Computed values

LaBi3S6 (P21/m) by r²SCAN+rVV10 => volume per atom 26 Å^3/atom
Ag2HgTeBr2 (Cmc21) by r²SCAN+rVV10 => volume per atom 28 Å^3/atom
O6 Sr1 V2 (Pnma, #62) by r²SCAN+U => volume per atom 12 Å^3/atom [measured: volume = 12.49 Å³/atom (diffraction)]
Fe1 O4 Ta1 (I41md, #109) by r²SCAN+U => volume per atom 11 Å^3/atom
In1 S3 Si1 (P-31m, #162) by DFT-HSE06 => volume per atom 25 Å^3/atom
LaIrO5 (P-1) by DFT-r2SCAN => volume per atom 15 Å^3/atom
Co1 Zr5 (Cmcm, #63), non-spin-polarized by DFT-r2SCAN => volume per atom 21 Å^3/atom
spinel MgSc2S4 by r²SCAN+rVV10 => volume per atom 21 Å^3/atom [measured: volume = 21.43 Å³/atom (diffraction)]
Os1 Sb1 Te1 (P21/c, #14) by DFT-r2SCAN => volume per atom 22 Å^3/atom
Co1 O8 W2 Y1 (P2, #3) by r²SCAN+U => volume per atom 12 Å^3/atom
Fe1 S6 Ta2 (P-31m, #162) by r²SCAN+U => volume per atom 20 Å^3/atom
B2 Pt5 (C2/c, #15) by DFT-r2SCAN => volume per atom 13 Å^3/atom
B6 Co21 Mo2 (Fm-3m, #225) by DFT-r2SCAN => volume per atom 10 Å^3/atom
Sr2Pb3O8 (C2/m) by DFT-r2SCAN => volume per atom 16 Å^3/atom
Co2 Cu3 Ni6 (R-3m, #166) by DFT-r2SCAN => volume per atom 11 Å^3/atom
Ag6 Cd1 F12 (R-3, #148) by DFT-r2SCAN => volume per atom 15 Å^3/atom
Sn1 Te1 (Pnma, #62) by r²SCAN+rVV10 => volume per atom 32 Å^3/atom [measured: Sn1 Te1 (Fm-3m): volume = 31.45 Å³/atom (diffraction)]
Fe5 Ga2 Si1 (C2/m, #12) by DFT-r2SCAN => volume per atom 12 Å^3/atom
NaBaCoH6 (F-43m) by DFT-r2SCAN => volume per atom 12 Å^3/atom
ScInTe3 (Cmc21) by r²SCANh => volume per atom 34 Å^3/atom
Ag2GeTeS2 (Imm2) by DFT-r2SCAN => volume per atom 25 Å^3/atom
Cu3 Mo1 Se4 (P-43m, #215) by DFT-r2SCAN => volume per atom 22 Å^3/atom
Mn16 Na1 O32 (Pm, #6) by r²SCAN+U => volume per atom 11 Å^3/atom
B4 Ba2 Ir5 (Fmmm, #69) by DFT-r2SCAN => volume per atom 15 Å^3/atom
B10 La2 Os1 (Pbam, #55) by DFT-r2SCAN => volume per atom 11 Å^3/atom
Ca1 O6 Sn1 Ti2 (P21/m, #11), non-spin-polarized by DFT-r2SCAN => volume per atom 12 Å^3/atom
Cu13 Ni3 (Im-3m, #229) by DFT-r2SCAN => volume per atom 11 Å^3/atom
Ba1 F5 Ga1 (P212121, #19) by DFT-r2SCAN => volume per atom 14 Å^3/atom [measured: volume = 14.02 Å³/atom (diffraction)]
Al1 Cu2 Ga1 S4 (I-4, #82) by DFT-r2SCAN => volume per atom 18 Å^3/atom
Fe1 Mn1 O6 Y2 (P21/c, #14) by DFT-r2SCAN => volume per atom 11 Å^3/atom
Ir1 La1 Ni1 O6 (P1, #1) by DFT-r2SCAN => volume per atom 12 Å^3/atom
Al1 Ba2 Cr2 F11 (P32, #145) by r²SCAN+U => volume per atom 14 Å^3/atom